DFT results

Task: estimate the DFT-LDA result for alpha-V2O5 in Pmmn (remark: doubtful: it relaxed to a cell whose proportions differ from the given one's by over 8%).
Answer: volume 11.6 Å³/atom
Experimentally, it has a volume of 12.80 Å³/atom (292 K, diffraction).